Calculations on In2AsP (Cm, monoclinic) with r2SCAN+D3(BJ) yield a cell volume per atom of 26.7 A^3/atom.
With PBEsol on HSE06 bands + SOC, we obtain for wurtzite ZnS (P63mc) (+1% biaxial strain in the (10-10) plane) an electron mobility averaged over all directions at 300 K of 419.6 cm² V⁻¹ s⁻¹, a mean mobility of electrons parallel to the strained plane at T = 300 K of 428.8 cm² V⁻¹ s⁻¹, a μe at 300 K (⊥ strained plane) of 401.4 cm² V⁻¹ s⁻¹, a hole mobility at 300 K averaged over x, y and z of 47.54 cm² V⁻¹ s⁻¹, a μh (strain-plane average, 300 K) of 29.35 cm² V⁻¹ s⁻¹ and a hole drift mobility perpendicular to the plane of strain (T = 300 K) of 83.93 cm² V⁻¹ s⁻¹. Measurements on unstrained ZnS (zincblende, F-43m) find an electron mobility of 0.014 m²/(V s), or 140 cm²/(V s) (293 K). Measurements on unstrained ZnS (β, zincblende, F-43m) find a hole mobility of 10 cm²/(V s).
Calculations on Au5Pt (Cmmm, orthorhombic) with DFT (PBEsol) yield an E_form of 0.02 eV/atom.
With MACE-MPA-0 (machine-learned potential), we obtain for Zn3STe2 (C222, orthorhombic) a bulk modulus B0 of 56 GPa.
With DD-RSH-CAM, we obtain for AgLaSr2F8 (I4/mmm, tetragonal) a calculated Eg^dir of 9.253 eV.
With DFT (r2SCAN), we obtain for SnSrO2 (Pmmn, orthorhombic) a calculated Eg^dir of 1.417 eV.
Calculations on pseudowollastonite-type strontium metasilicate (+1.2% biaxial strain parallel to (001)) with GW (G0W0 from PBEsol) yield a calculated Eg^dir of 7.080 eV.
Calculations on Zn4Se3Te (P3m1, trigonal) with Stillinger-Weber (force field) yield a lowest optical phonon frequency at Γ (imaginary shown as negative) of 48.73 1/cm.
Calculations on tetragonal platinum(II) sulfide (uniaxially strained by +1% along [100]) with GFN1-xTB (tight binding) yield a cell volume per atom of 18.7 A^3/atom. When unstrained PtS (P42/mmc) is measured, the volume is 18.36 Å³/atom (diffraction).
Calculations on CoMgO2 (P4/mmm, tetragonal) with rigid-ion Morse (force field) (remark: not the ground state) yield a lowest optical phonon frequency at Γ (imaginary shown as negative) of 199.8 1/cm.
With hybrid DFT (HSE06), we obtain for GaAl4P5 (I-4m2) a calculated electronic band gap of 2.26 eV.
With PET-OMat-S (machine-learned potential), we obtain for GaAl3Sb4 (P-43m, cubic) a ΔH_mix relative to GaSb (F-43m) and AlSb (F-43m) of 1.722 meV per atom.